Computed values

SevenNet-l3i5 (machine-learned potential) gives WK2Cl6 (space group Fm-3m) an arithmetic mean of the Voigt and Reuss shear moduli of 3.75 GPa, a Hill-averaged Young's modulus of 10.11 GPa, a C11 of 13.70 GPa, a C12 of 9.92 GPa, a C44 of 5.91 GPa and a νH of 0.349.

DFT (PBEsol) predicts that a sheet of GaTlSeTe has a calculated direct band gap of 1.335 eV.

hybrid DFT (HSE06) gives BaSrFeBiO6 (space group F-43m) (at 4 GPa) (remark: not the ground state) a maximum local spin moment of 3.099 μB.

DFT (PBE) predicts that a sheet of MoS2 (-1% biaxial strain in its plane) has a calculated VBM–CBM gap of 0.00 eV.

DFT (PBE) predicts that TiAl2SrO6 (space group P4/mmm) (remark: doubtful: it includes the strain energy of another functional's geometry) has a formation energy per atom of -2.54 eV per atom.

DFT (PBEsol) predicts that a sheet of ZnSiTe3 has a density of states within about 0.2 eV of the Fermi energy of 0.357 states/eV per atom.

PET-MAD-S 1.6 (machine-learned potential) gives Ba4AlSn3 (space group Pmm2) (+2.4% biaxial strain in the (001) plane) an average volume per atom of 40.5 A^3/atom.

DFT (PBEsol) gives HTaO3 (space group R-3c) a ρ of 8.577 g/cm³, a mean NN distance of 1.563 Å, a lattice constant a of 4.648 Å, a c lattice constant of 14.28 Å and a ⟨dNN⟩ (H site, 3-fold coordination) of 1.455 Å.

DFT (LDA) predicts that ordered Sn0.25Ge0.75Se0.75Te0.25 (space group Pm) has a hole conductivity effective mass (directional harmonic mean) of 0.346 m0.

PET-OMat-S (machine-learned potential) predicts that Ni3Sn3Sb (space group Cm) (+1% biaxial strain in the (100) plane) has an average volume per atom of 18.5 A^3/atom.

DFT (PBEsol) predicts that a sheet of BSb (remark: without LO-TO splitting) has a highest Γ-point phonon frequency of 784 1/cm.

PET-OMat-S (machine-learned potential) predicts that Al3Cu3Ni (space group Cm) (under uniaxial strain of -0.75% in the [010] direction) has an average volume per atom of 12.7 A^3/atom.

DFT (LDA) predicts that B2NAs (space group P-6m2) (with the lattice vectors of B2NP) (remark: without LO-TO splitting) has a highest Γ-point phonon frequency of 1376 1/cm.

DFT (r2SCAN) gives CeLi2As2 (space group P-3m1) a calculated direct band gap of 0.780 eV.

RPBE predicts that Al2B2N3Sb (space group P3m1) (at 20 GPa) has a density of states within about 0.2 eV of the Fermi energy of 0.142 states/eV per atom.

DFT (PBE) gives a sheet of ZnCu2O3 a workfunction of 4.69 eV.

DFT (r2SCAN) predicts that L21 SnCuNi2 has an average volume per atom of 12.9 A^3/atom. Measurements on SnCuNi2 (Fm-3m) find a volume of 13.05 Å³/atom (diffraction).

DFT (r2SCAN) gives ordered Ga0.8Al0.2P0.8As0.2 (space group R3m) a calculated direct band gap of 1.757 eV.

DFT (PBEsol) predicts that ordered In0.75Ga0.25N (space group Pm) has an average volume per atom of 14.4 A^3/atom.

DFT (PBE) gives ZnPbTe2 (space group P-4m2) (with the lattice vectors of HgZnTe2) a mean NN distance of 2.693 Å and a ⟨dNN⟩ (Pb site, 4-fold coordination) of 3.000 Å.

PET-OMat-S (machine-learned potential) gives InHgO2 (space group R-3m) an average volume per atom of 16.6 A^3/atom.

rev-vdW-DF2 predicts that alpha-SnS (remark: doubtful) has a calculated VBM–CBM gap of 0.87 eV. When it is measured, the band gap is 1.08 eV (300 K, optical absorption).

GFN1-xTB (tight binding) predicts that ordered Sn0.25Si0.75 (space group R3m) (+3% [0001] uniaxial strain, lateral dimensions fixed) (remark: without LO-TO splitting) has a highest Γ-point phonon frequency of 423 1/cm.

DFT (r2SCAN) gives K4CaNi3F12 (space group Cmmm) a magnetization M of 0.10 μ_B/atom.

DFT (LDA) gives AlTlSe2 (space group I4/mcm) a K0 of 39 GPa.

DFT (r2SCAN) predicts that SnWS2Se2 (space group P3m1) has a density of states within about 0.4 eV of the Fermi energy of 0.204 states/eV per atom.

DFT (LDA) predicts that GeS2 (space group I-42d) (on the lattice of SiS2) has a static dielectric constant ε0 of 10.3.

PET-OMAD-S (machine-learned potential) predicts that GaCuS2 (space group P3m1) has a formation energy per atom of -0.44 eV per atom.

AM05 predicts that SiO2 (space group P6222) has a total energy with respect to the P1 structure of -26.94 meV atom⁻¹.

GW (G0W0 from PBE) predicts that cubic CaTiO3 (space group Pm-3m) (at 6 GPa) has a calculated direct band gap of 3.925 eV. Experiment gives CaTiO3 (orthorhombic perovskite, Pnma) at ambient pressure a smallest direct gap of 3.5 eV (Gamma-Gamma, approximate).

DFT (PBEsol) gives NbHf2 (space group P-3m1) (remark: doubtful: it includes the strain energy of another functional's geometry) a formation energy per atom of 0.17 eV per atom.

PBEsol+D3 predicts that α-BeCl2 (space group Ibam) (+3.6% biaxial strain in the (001) plane, other dimensions held) has a conduction-band effective mass of 0.37 m0.